DFT results

Q: What does r²SCAN, against HSE06's band edges give for a substitutional magnesium impurity at the titanium site in layered perovskite Ca3Ti2O7?
A: The acceptor ionization energy is 1.15 eV and the trap depth of the deepest defect level, relative to the nearest band edge is 1.15 eV.

Task: estimate the r²SCANh result for monoclinic zinc tungsten oxide.
Answer: E_form -2.13 eV per atom
Experimentally, ZnWO4 (P2/c) has a formation enthalpy of -293 kcal/mol (298 K).

Q: What does r²SCAN+U give for La3Cu28ScO48 [R3]?
A: The E_form is -0.96 eV per atom.

Q: What does r2SCAN meta-GGA give for Cl4 H1 Tl3 [Pmn21]?
A: The magnetic moment per atom is 0.00 μ_B/atom.

Q: What does r2SCAN meta-GGA give for Co3 Pt3 Ti2 [Pmmm]?
A: The bulk modulus B is 213 GPa.

Task: estimate the the study of a defect (r²SCAN, against HSE06's band edges) result for interstitial S in GeO [P212121].
Answer: defect formation energy for a midgap Fermi level, minimized over the allowed atomic chemical potentials 1.92 eV and midgap interstitial formation energy E_form relative to the elemental phase 1.32 eV

Task: estimate the r2SCAN meta-GGA result for wurtzite ZnO [P63mc].
Answer: volume 11.8 A^3/atom
Experiment gives it a volume of 11.80 Å³/atom (diffraction).

Task: estimate the r²SCAN+rVV10 result for Hf1 Sn15 Te16 [R-3m].
Answer: crystallographic density D_x 6.63 g/cc, energy above the lowest-energy combination of other phases 68 meV/atom, atomisation energy per atom 3.36 eV per atom and density of states at the Fermi level 0.31 per eV per atom

Q: What does RPBE give for the (001) surface of Hf3TiN2 [Amm2]?
A: The DFT-RPBE adsorption energy E_ad of molecularly adsorbed N2 is -1.87 eV.

Task: estimate the r2SCAN meta-GGA result for FePd15Cu4 [P4/mmm].
Answer: volume 14.2 A^3/atom

Q: What does r2SCAN meta-GGA give for Ca1 Cu1 [P21/m]?
A: The modulus of elasticity in shear is 21 GPa and the elastic modulus (E) is 53 GPa.

Task: estimate the r2SCAN meta-GGA result for CuSi2Sb3 [Cc].
Answer: magnetic moment per atom 0.00 μ_B/atom

Task: estimate the HSE06 hybrid DFT result for As2 Cs2 O8 Ti1 [Pnma].
Answer: computed electronic band gap 5.80 eV

Task: estimate the HSEsol result for Ag8 Cd3 Ga8 Pb1 S32 Zn12 [P1].
Answer: E_form -0.76 eV per atom

Task: estimate the r2SCAN meta-GGA result for α2-Ti3Ga (NM calculation).
Answer: volume 16.2 A^3/atom
As measured, Ti3Ga (P63/mmc) has a volume of 16.54 Å³/atom (diffraction).

Task: estimate the the study of adsorption in HSE06+D4 (starting from r²SCAN+rVV10's structures) result for Bi1 S6 Sb3 (001) [P21/m].
Answer: energy of adsorption of CO from the D4-corrected HSE06 hybrid functional -0.26 eV

Task: estimate the r²SCAN+rVV10 result for Ag3Cd [I4/mmm].
Answer: E_form -0.06 eV per atom

Q: What does r2SCAN meta-GGA give for skutterudite CeOs4Sb12 (NM calculation)?
A: The volume is 24.0 A^3/atom.

Task: estimate the HSEsol result for Bi7 O32 Re1 V8 [P1].
Answer: E_form -1.96 eV per atom

Q: What does r²SCAN+rVV10 give for a boron interstitial in Be1 Hg3 Se4 [I-42m]?
A: The effective volume of one added boron atom is 13.7 Å^3 and the change in total magnetic moment of the cell on adding one B atom is 0.00 μB.

Q: What does HSEsol give for Cs12Hg12InSb11Se36 [Cm]?
A: The magnetic moment per atom is 0.00 μ_B/atom.

Task: estimate the r²SCAN+rVV10 result for Cl2 Mg2 S1 [P-3m1].
Answer: E_form -2.01 eV per atom

Task: estimate the r2SCAN meta-GGA result for a dilute Re solute in Ti4AlC3 [P63/mmc].
Answer: enthalpy of dissolution per Re atom -0.04 eV, solution enthalpy ΔH_sol of Re at the solid solubility limit 0.54 eV and Re solute misfit volume ΔV -4.7 Å^3

Q: What does r2SCAN meta-GGA give for Sc3MgO [Pm-3m]?
A: The magnetic moment per atom is 0.00 μ_B/atom.